BaSrZnGe (space group Amm2), constrained to the BaSrSnGe lattice | LDA | density of states within about 0.2 eV of the Fermi level: 0.807 states/eV per atom | mean Fermi velocity: 2.111 10⁵ m/s
LiAgIn2 (space group Fm-3m) | r2SCAN+SOC | calculated band gap: 0.00 eV
ordered Mg0.375Cd0.125Zn0.5Se (space group P3m1), constrained to the Mg3CdZn4S8 lattice | DD-r2SCANH | calculated band gap: 3.10 eV
Y3Sc2GaN6 (space group C2/m) | r2SCAN | hole mass (harmonic mean over directions): 0.430 m_e
ordered Mg2CuSn0.5Ge0.5 (space group P-6m2) | PET-MAD-S 1.6 (machine-learned potential) | volume: 18.6 Å³/atom
Cs4BiAsSb4 (space group Fmm2) | r2SCAN (remark: without LO-TO splitting) | highest zone-center phonon: 233 cm-1
W2RhCu (space group I4/mmm) | SOGGA | density of states within about 0.2 eV of the Fermi level: 1.067 states/eV per atom | mean Fermi velocity: 3.433 10⁵ m/s
YAlSi (space group P-6m2) | PBEsol | density of states within about 0.2 eV of the Fermi level: 0.154 states/eV per atom | mean Fermi velocity: 4.597 10⁵ m/s | Drude plasma energy (mean over directions): 2.129 eV | resistivity times mean free path, ρλ (mean over directions): 61.82 10⁻¹⁶ Ω m² | resistivity times mean free path, ρλ (in the basal plane): 62.83 10⁻¹⁶ Ω m²
AgCuCdSiTe4 (space group I-4), biaxial ε_∥ = +1%, (110) plane | r2SCAN | calculated band gap: 0.55 eV
Sc2InAlN4 (space group Cmmm) | PET-OMAD-S+D3(BJ) (machine-learned potential) | shear modulus (Hill average): 144.0 GPa | Young's modulus (Hill average): 348.4 GPa | Poisson's ratio (Hill average): 0.209 | longitudinal speed of sound in a polycrystal: 8.327 km/s | transverse speed of sound in a polycrystal: 5.049 km/s | elastic Debye temperature: 756.9 K
N (space group C2/c), under uniaxial strain of +1% in the [001] direction | revPBE0 | calculated band gap: 10.43 eV [measured: N2 (Pa-3): optical gap 8.5 eV (film, 6 K, VUV absorption)]
RbNa2P (space group R-3m) | r2SCAN | electron effective mass: 0.15 m_e
WNbS3Te (space group P3m1) | r2SCAN | density of states within about 0.2 eV of the Fermi level: 0.493 states/eV per atom
FeIrCu2 (space group P4mm) | HSE06 (remark: not the ground state) | magnetic moment: 0.91 μB/atom
ordered SrBr0.5Cl1.5 (space group P-4m2) | r2SCAN | transverse speed of sound in a polycrystal: 1.948 km/s | elastic Debye temperature: 209.9 K
CaCuNiP2 (space group I-4m2) | r2SCAN | resistivity at 300 K: 13.7 μΩ cm
Ti2InB6 (space group R-3m) | PBEsol | formation energy: -0.41 eV/atom
Sr2Au3Si (space group Pmm2) | PBEsol | density of states within about 0.4 eV of the Fermi level: 0.457 states/eV per atom | highest zone-centre vibration of the computed cell: 324.4 cm⁻¹
ordered Ga0.2Al0.8As0.6Sb0.4 (space group R3m) | optPBE-vdW | electron effective mass: 0.09 m_e
Sr2GaSi3 (space group Pmm2) | PBEsol | volume: 22.5 Å³/atom
Rh2In2Sn (space group P-3m1), +1.5% biaxial strain in the (0001) plane | mBEEF | volume: 19.3 Å³/atom
KInS2 (space group P3m1) | PBEsol (remark: doubtful: the cell is unstable against strain in DFT) | elastic constant C11: 69.92 GPa | elastic constant C12: 31.94 GPa | elastic constant C13: 23.14 GPa | elastic constant C33: 95.22 GPa | elastic constant C44: -22.93 GPa
ordered Cd0.5Zn0.5Se0.5Te0.5 (space group P3m1) | revM06 | calculated smallest direct gap: 2.535 eV
Cu2HgSiSTe2Se (space group Cm), under +2.4% shear between [001] and [010] | PET-OMat-S (machine-learned potential) (remark: without LO-TO splitting) | highest zone-center phonon: 440 cm-1
Hf2SnS4Se2 (space group P-3m1), under +3.6% shear between [0001] and [1-100] | vdW-DF | energy relative to the unstrained cell: 0.443 meV/atom | shear stress: 0.142 GPa
Ga2CrN3 (space group C2/m) | r2SCAN | shear modulus (Hill average): 169.0 GPa | Young's modulus (Hill average): 414.4 GPa | highest zone-centre vibration of the computed cell: 662.8 cm⁻¹ | largest spin moment on one atom: 2.601 μB | Poisson's ratio (Hill average): 0.227 | longitudinal speed of sound in a polycrystal: 8.281 km/s
Au2AgPd2Sn (space group P-4m2) | HSE06 | formation energy: -0.05 eV/atom
InB3N2As2 (space group Amm2) | PBEsol | formation energy: 0.23 eV/atom
MgLu2Zn (space group P4/mmm) | vdW-DF2 | lowest optical phonon at the zone centre (negative if imaginary): 68.86 cm⁻¹
Al5PAs4 (space group I-4m2) | WC | calculated smallest direct gap: 1.505 eV
FeCuC5N6O (space group I4mm), biaxial ε_∥ = +2.4%, (001) plane | HSE06 | lattice constant a: 7.273 Å | lattice constant c: 10.96 Å | density: 1.601 g/cm³ | mean distance to the nearest neighbour: 1.246 Å | longest distance from N to its first shell of neighbours: 1.154 Å | strain normal to the (001) plane: -0.663 %
MnPd2PtO6 (space group Cmmm), biaxial ε_∥ = +0.75%, (001) plane | LDA+U | calculated band gap: 0.00 eV